Simulation summary

At the PBE level, Al4As3Sb (space group R3m) shows a formation energy from the elements of -0.4 eV atom⁻¹.

At the PBEsol level, trigonal In3NAs2 (space group P3m1, trigonal) shows an atomic volume of 24 Å3/atom.

According to revPBE, the (010) surface of monoclinic HfO2 (space group P21/c) (10.3 Å film) has an E_vac − E_CBM of 1.7 eV. Measurements on HfO2 (phase not stated) find an electron affinity of 2.5 eV.

According to PBE, layered LiCoO2 has an atomic volume of 8 Å3/atom. When it is measured, the volume is 8.04 Å³/atom (298 K, diffraction).

At the PET-OMat-S (machine-learned potential) level, monoclinic Sn2Si3CGe4 (space group Cm, monoclinic) shows a GH of 37.64 GPa and a Young's modulus E in the Hill approximation of 95.19 GPa.

At the HSE06 level, ferroelectric LiTaO3 (space group R3c, rhombohedral) shows a calculated energy band gap of 5.3 eV. In the lab, it shows a band gap of 4.7 eV.

According to HSE06@PBE, the (11-20) surface plane of rhombohedral GeSnSSe (space group R3m, rhombohedral) (4.0 Å film) has a calculated energy band gap of 1.7 eV.

According to MACE-MPA-0+D3(BJ) (machine-learned potential), rhombohedral Ga2ScInO6 (space group R3, rhombohedral) has an incompressibility of 184 GPa.

According to r2SCAN, PtAu (space group P-6m2) has a formation energy from the elements of 0.0 eV atom⁻¹.

According to LDA, Y2HfZrO7 (space group Imma) (remark: doubtful: it includes the strain energy of another functional's geometry) has an E_mix (ref. Y2Hf2O7 and Y2Zr2O7, both Fd-3m) of 0.253 meV/atom.

At the LDA level, orthorhombic Sn2S3Se (space group Pmn21, orthorhombic) shows an atomic volume of 23 Å3/atom.

At the PBE level, the (110) surface plane of antifluorite Li2O (11.5 Å film) shows a calculated minimum vertical band gap of 3.432 eV.

At the MACE-MPA-0+D3(BJ) (machine-learned potential) level, the (110) surface plane of cubic TiNiSi (space group F-43m, cubic) (7.9 Å film) shows an E_surf of 2.7 J m-2.

According to BLYP, the (010) surface plane of orthorhombic Zr3WRu2Si3 (space group Amm2, orthorhombic) (5.9 Å film) (remark: doubtful: it includes the strain energy of another functional's geometry) has an E_surf of 2.0 J m-2.

According to MACE-MPA-0 (machine-learned potential), orthorhombic Ni2GaBi (space group Pmn21, orthorhombic) has a GH of 26.92 GPa and a Young's modulus E in the Hill approximation of 73.20 GPa.

At the TPSS level, monoclinic GeSi2O6 (space group C2, monoclinic) shows a calculated energy band gap of 4.7 eV.

At the LDA level, Al substituting for Ge (site 3 of 4) in Ge4Si3C3 (space group Cm) (1 in 12) shows a density of states within about 0.4 eV of the Fermi energy of 0.200 states/eV per atom.

At the HSE06 level, orthorhombic SiGe (space group Pnma, orthorhombic) (remark: doubtful: the step to a band edge, which was taken from another method's bands, may not hold here) shows a calculated minimum vertical band gap of 0.921 eV.

According to PBEsol, tetragonal Pt2Si has a unit-cell parameter a of 3.931 Å and a c-axis length of 5.942 Å. Experimentally, Pt2Si (I4/mmm) has a = 3.933, c = 5.91 Å (tetragonal).

At the PBE+D2 level, the (001) surface plane of MgO (10.5 Å film) (remark: doubtful: it includes the strain energy of another functional's geometry) shows an E_surf of 1.3 J m-2. When it is measured, the surface energy is 1.15 J/m² (rock-salt, (001) face).

According to PET-OMAD-S (machine-learned potential), rhombohedral CSi3 (space group R3m, rhombohedral) has an atomic volume of 15 Å3/atom.

At the LDA level, the (11-20) surface plane of CuPt-ordered Ga2AsSb (space group R3m, rhombohedral) (4.2 Å film) shows a calculated energy band gap of 1.1 eV. When bulk GaAs0.5Sb0.5 (alloy, F-43m) is measured, the band gap is 0.81 eV.

According to PBE+D3(BJ), a two-dimensional crystal of monoclinic Mo2SSe2Te (space group P21/m, monoclinic) (2 layers) (remark: doubtful) has a conduction-band effective mass of 0.68 mₑ.

According to PBE, a neutral Mo antisite on the Zr site (MoZr) in ZrMo2 Laves phase (24-atom cell) has a density of states within about 0.4 eV of the Fermi energy of 0.719 states/eV per atom.

At the PBEsol level, the neutral K vacancy (VK) (10-fold site) in tetragonal K3ZnH5 (space group I4/mcm, tetragonal) (36-atom cell) shows a net spin magnetization integrated over the cell of 1 Bohr magnetons and a maximum spin magnetic moment on a single atom of 0.046 Bohr magnetons.

According to LDA, a thin film exposing the (001) face of SrS (about 9 Å thick) has an ionization potential (IP) of 4.7 eV.

At the PBE level, Zn replacing Co (ZnCo) in fluorite-type CoSi2 (1 in 8) shows a density of states within about 0.4 eV of the Fermi energy of 0.263 states/eV per atom.

At the PET-OMAD-S (machine-learned potential) level, orthorhombic Pb2Sn2SeS3 (space group Fmm2, orthorhombic) shows an atomic volume of 26 Å3/atom.

According to r2SCAN, Cr replacing Ir (CrIr) in pyrite-type IrO2 (1 in 8) (remark: doubtful: the cells may be in different spin or electronic states, so their differences needn't come from the stated change) has a density of states within about 0.4 eV of the Fermi energy of 0.430 states/eV per atom and a net spin magnetization integrated over the cell of 2.245 Bohr magnetons.

At the LDA level, the (11-20) surface of ScYAlN3 (space group P3m1) (6.3 Å film) shows an E_surf of 2.2 J m-2.

According to HSE06, a two-dimensional crystal of monoclinic TiS3 (space group P21/m, monoclinic) (2 layers) has an E_vac − E_CBM of 4.7 eV.

According to HSEsol, tetragonal MoWSe6 (space group P4cc, tetragonal) (remark: doubtful: the step to a band edge, which was taken from another method's bands, may not hold here) has a calculated energy band gap of 0.7 eV.